BaO$_4$S [I4$_1$/amd]
functional: DFT (r2SCAN)
V/N: 14.4 Å^3/atom
experiment: BaO4S (Pnma): volume = 14.45 Å³/atom (diffraction)

La$_4$O$_{10}$Sc$_3$ [I4/mmm]
functional: DFT (PBE)
V/N: 14.2 Å^3/atom

SiTeZr [P4/nmm]
functional: rev-vdW-DF2
V/N: 21.6 Å^3/atom
experiment: volume = 21.58 Å³/atom (diffraction)

zhangpeishanite (BaClF)
functional: r²SCAN0
V/N: 23.2 Å^3/atom
experiment: volume = 23.25 Å³/atom (diffraction)

Cs$_2$O$_2$SeSn [Cmcm]
functional: r²SCAN+rVV10
V/N: 25.4 Å^3/atom

As$_2$BaNa$_2$ [I4/mmm]
functional: hybrid DFT (HSE06)
V/N: 27.1 Å^3/atom

SmGaO3 [Pnma]
functional: DFT (PBE)
V/N: 11.8 Å^3/atom

GeLi$_2$Mg [Fm-3m]
functional: DFT (PBE)
V/N: 16.0 Å^3/atom

B$_4$Ho [P4/mbm]
functional: DFT (PBE)
V/N: 10.1 Å^3/atom

Cl$_6$Na$_3$V [P-31c]
functional: DFT (PBE)
V/N: 25.5 Å^3/atom

Be$_2$MnO$_3$ [Pbca]
functional: r²SCAN+U+rVV10
V/N: 8.7 Å^3/atom

RbFe2S3 [Cmcm]
functional: r²SCAN+rVV10
V/N: 23.1 Å^3/atom
experiment: volume = 23.52 Å³/atom (diffraction)

K$_6$Ni$_2$O$_7$ [P-1]
functional: DFT (r2SCAN)
V/N: 17.5 Å^3/atom

BaLa$_2$S$_4$ [Pm]
functional: DFT (r2SCAN)
V/N: 33.3 Å^3/atom

Ag5Pb2O6 [C2/m]
functional: DFT (r2SCAN)
V/N: 15.7 Å^3/atom
experiment: Ag5Pb2O6 (P-31m): volume = 15.13 Å³/atom (diffraction)

F$_6$PtYb [R-3]
functional: DFT (r2SCAN)
V/N: 15.1 Å^3/atom

Fe$_2$MnOsPt$_2$ [P4/mmm]
functional: DFT (PBE)
V/N: 13.8 Å^3/atom

MnO$_6$Sn$_2$Zn [R3]
functional: r²SCAN+U
V/N: 11.8 Å^3/atom

O$_6$PtSn$_2$ [Pnnm], non-spin-polarized
functional: DFT (r2SCAN)
V/N: 13.2 Å^3/atom

Ca$_3$O$_8$P$_2$ [R-3m]
functional: r²SCANh
V/N: 11.3 Å^3/atom
experiment: volume = 11.42 Å³/atom (diffraction)

AgAuEu$_2$Sb$_2$ [P-6m2]
functional: DFT (r2SCAN)
V/N: 27.0 Å^3/atom

AgBK$_2$S$_3$ [P-1]
functional: r²SCAN+rVV10
V/N: 24.6 Å^3/atom

Al$_7$Os$_9$ [Pm-3m]
functional: DFT (r2SCAN)
V/N: 13.6 Å^3/atom

Br$_2$P$_4$S$_3$ [P2$_1$/m]
functional: r²SCAN+D4
V/N: 27.9 Å^3/atom